DFT results

With LDA, we obtain for the (001) surface plane of rutile HfO2 [P4_2/mnm] (8.0 Å thick layer) a valence band maximum below the vacuum level of 5.53 eV.
With LDA, we obtain for the (110) surface plane of B1 AlN (10.0 Å thick layer) a valence band maximum below the vacuum level of 4.77 eV. Experiment gives AlN (P63mc) an ionisation energy of 9.5 eV (air-exposed epitaxial film, unchanged after sputter and anneal, synchrotron ARUPS).
Calculations on a (001) film of CsI (about 12 Å thick, with Rb for the outermost Cs) with PBE+D3 yield a valence band maximum below the vacuum level of 5.55 eV.
Calculations on the (11-20) surface plane of GaAgNBr [R3m] (6.6 Å thick layer) with GGA-PBEsol yield a valence band maximum below the vacuum level of 5.77 eV.
Calculations on the (110) surface of InGa2P3 [Cmc21] (11.6 Å film) with HSE06@PBE yield a valence band maximum below the vacuum level of 5.80 eV.
With HSE06+D3(BJ), we obtain for the (110) surface plane of zinc blende HgSe [F-43m] (6.6 Å thick layer) a valence band maximum below the vacuum level of 5.87 eV. As measured, HgSe (F-43m) has an ionisation energy of 5.8 eV (photoelectric threshold).
With PBE+rVV10L, we obtain for the (11-20) surface of Pb4SnSe3Te2 [R3m] (8.9 Å film) a valence band maximum below the vacuum level of 4.74 eV.
With WC, we obtain for the (001) surface plane of TiO2 [Pnma] (13.5 Å thick layer) a valence band maximum below the vacuum level of 6.43 eV. Measurements on TiO2 (P42/mnm) find an ionisation energy of 7.36 eV (single crystal, (001) face, photoelectron spectroscopy).
Calculations on the (111) surface plane of FeSr2H6 [Fm-3m] (12.9 Å thick layer) with HSE06 (remark: doubtful) yield a valence band maximum below the vacuum level of 3.78 eV.
With r²SCAN, we obtain for the (110) surface of NaLiSiH6 [F-43m] (7.5 Å film) a valence band maximum below the vacuum level of 4.82 eV.
Calculations on the (11-20) surface plane of BeGeAs2 [R3m] (3.9 Å thick layer) with GGA-PBE yield a valence band maximum below the vacuum level of 5.35 eV.
Calculations on a (10-10) film of CdSe (about 11 Å thick, with S for the outermost Se) with BLYP yield a valence band maximum below the vacuum level of 5.59 eV.